We ran DFT (LDA) on Si-site Sb (site 5 of 5) in Nb$_3$Si$_5$C$_8$ (P3m1, #156) (doped with 20% antimony) and found that its DOS within ~0.4 eV of E$_F$ is 0.293 states/eV per atom.
We ran MACE-MPA-0 (machine-learned potential) on V9Cu (Cmmm) and found that its G$_{VRH}$ is 36.50 GPa, its E$_{Hill}$ is 102.3 GPa, its ν$_{VRH}$ is 0.402, its polycrystalline P-wave velocity is 5.811 km s⁻¹, its isotropic aggregate V$_S$ is 2.357 km s⁻¹ and its Debye temperature (elastic) is 336.3 K.
We ran SOGGA11 on Mo$_3$WS$_6$ (Pm, #6) and found that its enthalpy of formation is -0.65 eV/atom.
When Sr substituting for Ba in BaYCuSe3 (Cmcm) (1 in 6) is calculated with DFT-r2SCAN, the a-axis lattice constant is 4.156 angstrom, the unit cell dimension b is 13.95 angstrom, the c lattice constant is 10.65 angstrom, the average distance from the impurity site to the 6 nearest atoms is 3.242 angstrom and the volume change per atom is -0.877 %.
We ran rVV10 on PdNb$_2$Se$_6$ (C2/m, #12) and found that its DOS within ~0.4 eV of E$_F$ is 0.246 states/eV per atom.
We ran HLE17 on N-site Se (site 2 of 2) in orthorhombic MgSiN$_2$ (doped with 6.25% selenium) and found that its net magnetic moment of the simulation cell (spin only) is 0.997 Bohr magnetons and its largest single-site spin moment (m$_{max}$) is 0.170 Bohr magnetons.
When NiSb$_2$O$_6$ (P4$_2$/mnm, #136) is calculated with DFT-PBEsol, the elastic tensor component C$_{13}$ is 135.9 GPa, the elastic tensor component C$_{33}$ is 402.1 GPa, the elastic tensor component C$_{44}$ is 93.02 GPa, the largest single-site spin moment (m$_{max}$) is 1.578 Bohr magnetons and the ν$_{VRH}$ is 0.295. In experiments on it, the ordered moment is 1.6 μB (for Ni, 1.5 K, neutron powder diffraction).
When the Sr$_2$HfPbO$_6$ (0 1 0) surface (P2$_1$/c, #14) (film thickness 8.8 Å) is calculated with HISS, the electron affinity is 3.78 eV.
We ran MS-B86bl on the (010) surface of Mo3CoNi2Si3 (Imm2) (4.0 Å film) and found that its electron work function is 4.54 eV.
When Pd$_4$Ag$_3$Te (I4/mmm, #139) is calculated with DFT-r2SCAN, the a-axis lattice constant is 4.732 angstrom and the c lattice constant is 11.98 angstrom.
We ran DFT-HSE06 on Au$_3$In$_4$Sn$_2$ (I$\bar{4}$m2, #119) and found that its computed band gap is 0.00 eV.
We ran DFT-PBEsol on Al-site vanadium in Co$_2$FeAl (Fm$\bar{3}$m, #225) (doped with 25% vanadium) and found that its a-axis lattice constant is 5.633 angstrom, its average distance from the impurity site to the 8 nearest atoms is 2.426 angstrom and its volume change per atom is 0.326 %.
When Ba$_2$GeAs$_2$ (P2$_1$/c, #14) is calculated with DFT-r2SCAN, the a-axis lattice constant is 8.805 angstrom, the unit cell dimension b is 9.760 angstrom and the c lattice constant is 7.714 angstrom. When it is measured, a = 8.757 Å (on the paper's own axes).
When the InAl$_2$As$_3$ (0 1 0) surface (Pmn2$_1$, #31) (film thickness 12.4 Å) is calculated with DFT-PBEsol, the computed minimum vertical band gap is 1.270 eV.
We ran MACE-MPA-0 (machine-learned potential) on CoNi2B (Cmcm) and found that its enthalpy of formation is -0.19 eV/atom.
When the TiNiAl$_2$ (11$\bar{2}$0) surface (P3m1, #156) (film thickness 5.6 Å) is calculated with DFT-HSE06 (remark: doubtful: it includes the strain energy of another functional's geometry), the E$_{surf}$ is 1.51 J/m².